Computed values

Formula & Symmetry & Case & Functional & Volume [Å³/atom] & experiment \\
\hline
chalcopyrite AgAlSe2 & - & - & revTPSS & 24.6 & volume = 23.83 Å³/atom (diffraction) \\
ScGaAl2N4 & Cm & -4.5% uniaxial strain along [010] & DFT-r2SCAN & 11.4 & - \\
NbMoPt2 & #6 & (001) in-plane biaxial strain of +2% & DFT-r2SCAN & 16.1 & - \\
Ti4Pt3PdSi8 & Pm & - & DFT-r2SCAN & 15.6 & - \\
thortveitite-type Cd2As2O7 & - & - & DFT-PBE & 14.4 & volume = 13.55 Å³/atom (293 K, diffraction) \\
Rb2O6BrCl & #8 & - & DFT-PBEsol & 17.5 & - \\
orthorhombic ZnGeN2 & #33 & (001) in-plane biaxial strain of +4.5% & DFT-PBEsol & 12.1 & unstrained ZnGeN2 (Pna21): volume = 11.40 Å³/atom (diffraction) \\
In4AsSb2P & #6 & - & DFT-r2SCAN & 31.1 & - \\
Ta2O4Te & #12 & at 6 gigapascals & DFT-PBE & 16.5 & - \\
LaPt2B & P6222 & +4.5% biaxial strain in the (0001) plane & DFT-PBE & 18.3 & unstrained LaPt2B (P6222): volume = 17.38 Å³/atom (diffraction) \\
Sr2MgWO6 & #87 & (001) in-plane biaxial strain of -2% & DFT-PBEsol & 12.1 & - \\
CaCuP & P63/mmc & -0.5% biaxial strain in the (0001) plane & SevenNet-0 (machine-learned potential) & 18.5 & - \\
GeSe & F-43m & - & rev-vdW-DF2 & 31.3 & GeSe (Pnma): volume = 22.57 Å³/atom (diffraction) \\
Sr2Cu3O5 & #71 & (100) in-plane biaxial strain of -1% & PET-OMAD-S (machine-learned potential) & 12.0 & - \\
hcp Mg & P63/mmc & - & LAK & 22.3 & volume = 23.79 Å³/atom (diffraction) \\
Y3GaC & Pm-3m & - & SevenNet-l3i5 (machine-learned potential) & 23.1 & - \\
BaSrZr2O6 & #123 & - & rigid-ion Morse (force field) & 14.6 & - \\
SrHfMn2Ga10 & Pmmm & - & MACE-MPA-0 (machine-learned potential) & 18.3 & - \\
MgBe2H6 & C222 & - & DFT-PBEsol & 9.5 & - \\
WMoSe3Te & P3m1 & +1% biaxial strain in the (0001) plane & PBE+D3(BJ) & 21.1 & - \\
CaAl2HfO6 & #155 & at 7.5 gigapascals & CHGNet 0.3.0+D3(BJ) (machine-learned potential) & 9.5 & - \\
Al2TeSe & #160 & - & DFT (LDA) & 26.7 & - \\
Cd2SeSO8 & Amm2 & - & MACE-MPA-0 (machine-learned potential) & 14.6 & - \\
cubic SnTe & - & - & SCAN & 31.9 & volume = 31.45 Å³/atom (diffraction) \\